Crystal & Space group & System & experimental value & Method & Remark & Result \\
\hline
TiMoN & I-4m2 & - & - & PET-OMAD-S (machine-learned potential) & - & volume 11.7 Å3/atom \\
LiBiO2 & I4_1/amd & at the lattice parameters of LiLuO2 & - & DFT-PBEsol & - & average nearest-neighbor distance 2.167 angstrom; mean Bi-site bond distance (CN = 6) 2.345 angstrom \\
YIn2AlN4 & Pm & - & - & DFT-PBEsol & - & minimum optical phonon frequency ω_min at the Γ point (imaginary modes negative) 87.63 cm-1 \\
ordered Ca0.5Sr0.5HfO3 & P4/mmm & - & - & DFT-PBEsol & - & lattice parameter a 4.079 angstrom; unit-cell parameter c 8.157 angstrom; ρ_calc 7.104 g/cm³; average nearest-neighbor distance 2.203 angstrom \\
Mg4Ta2S9 & P-3c1 & - & - & DFT-PBE & doubtful: it includes the strain energy of another functional's geometry & formation enthalpy -1.18 eV per atom \\
LaAgTa2O7 & I-4m2 & under uniaxial strain of -2% in the [110] direction & - & DFT-PBE & - & average transverse strain 0.738 % \\
cubic tricopper arsenide & - & under uniaxial strain of -2.25% in the [001] direction & unstrained Cu3As (I-43d): volume = 13.91 Å³/atom (diffraction) & DFT (LDA) & - & volume 13.0 Å3/atom \\
GdFe2Ga9 & P6/mmm & - & - & PBE+U & - & formation enthalpy -0.22 eV per atom \\
tungsten ditelluride & - & 2D sheet & - & rSCAN & without LO-TO splitting & maximum zone-center phonon frequency (no LO-TO splitting) 246 cm-1 \\
Ag2TaNbO6 & R3 & - & - & DFT-PBE & - & volume 12.5 Å3/atom \\
Na2ZrWS4 & P-6m2 & - & - & DFT-PBE & - & lattice parameter a 3.522 angstrom; unit-cell parameter c 14.14 angstrom; ρ_calc 4.911 g/cm³; average nearest-neighbor distance 2.595 angstrom; shortest Zr–neighbor distance in the first coordination shell 2.606 angstrom; maximum first-shell Zr–neighbour separation r_max 2.606 angstrom \\
SiGe5N8 & Pm & -0.75% uniaxial strain along [001] & - & DFT-PBEsol & - & minimum optical phonon frequency ω_min at the Γ point (imaginary modes negative) 106.4 cm-1 \\
cubic K2TeCl6 & Fm-3m & - & - & DFT-PBEsol & - & theoretical Eg (direct) 2.669 eV \\
ordered Sr0.5Ca0.5O & P-6m2 & - & - & DFT-PBE & doubtful & conduction-band effective mass 0.80 m_e \\
Ti4Cu5Ni & P4/mmm & - & - & DFT-PBE & - & electron spin polarization in an energy window around EF 10.25 % \\
CrMoN2 & P-3m1 & under uniaxial strain of +2.25% in the [1-100] direction & - & DFT (LDA) & - & electronic DOS in a window of about ±0.2 eV centered on the Fermi energy 0.669 states/eV per atom; ⟨vF⟩ 4.361 10⁵ m/s \\
BaCdOS & Cmcm & - & - & MACE-MPA-0 (machine-learned potential) & without LO-TO splitting & maximum zone-center phonon frequency (no LO-TO splitting) 530 cm-1 \\
SnSi11 & Cm & ε_biax = +1.5% in the (001) plane & - & GFN1-xTB (tight binding) & - & volume 23.0 Å3/atom \\
InAlCdO4 & R3m & - & - & DFT-PBEsol & - & bulk elastic modulus 163 GPa \\
MnNi4Co5 & P3m1 & under uniaxial strain of +1.5% in the [1-100] direction & - & MEAM (force field) & - & volume 11.2 Å3/atom \\
palladium monosilicide & I4/mcm & - & PdSi (Pnma): volume = 14.65 Å³/atom (diffraction) & DFT-PBEsol & - & volume 19.3 Å3/atom \\
TiMoN2 & P-6m2 & under 9 GPa & - & PET-OMat-S (machine-learned potential) & - & minimum optical phonon frequency ω_min at the Γ point (imaginary modes negative) 250.2 cm-1 \\
Pb3GeSSe2Te & - & 2D sheet & - & DFT-PBEsol & doubtful & CBM depth below vacuum 3.63 eV \\
AgBiO2 & P4mm & - & - & DFT-r2SCAN & - & theoretical VBM–CBM gap 0.26 eV \\
Ta3WVC5 & R3m & - & - & PET-OMat-S (machine-learned potential) & - & volume 10.7 Å3/atom \\
PbZnTe2 & Pmn2_1 & - & - & PET-OMAD-S (machine-learned potential) & doubtful: it includes the strain energy of another functional's geometry & formation enthalpy -0.20 eV per atom \\
Ba3SnHf2O9 & P4/mmm & - & - & MACE-MPA-0 (machine-learned potential) & without LO-TO splitting & maximum zone-center phonon frequency (no LO-TO splitting) 706 cm-1 \\
ordered RbO3Br0.5Cl0.5 & Cm & - & - & SevenNet-l3i5 (machine-learned potential) & - & minimum optical phonon frequency ω_min at the Γ point (imaginary modes negative) 45.17 cm-1 \\
ordered SrZrSe1.5Te1.5 & Amm2 & - & - & PET-OMat-S (machine-learned potential) & without LO-TO splitting & maximum zone-center phonon frequency (no LO-TO splitting) 258 cm-1 \\
Cd2AsCl & P3m1 & [0001] axis strained by +2%, remaining dimensions unchanged & - & MACE-MPA-0 (machine-learned potential) & doubtful: it relaxed to a cell whose proportions differ from the given one's by over 8% & E_strained − E_unstrained 0.924 meV/atom; uniaxial stress (tension positive) 0.477 GPa \\
gamma-CuTi-type TiAg & - & - & TiAg (P4/mmm): volume = 17.17 Å³/atom (diffraction) & EAM (force field) & - & volume 17.7 Å3/atom \\
Ti3Pt3Ga2B & Amm2 & - & - & DFT-PBE & doubtful: it includes the strain energy of another functional's geometry & formation enthalpy -0.56 eV per atom \\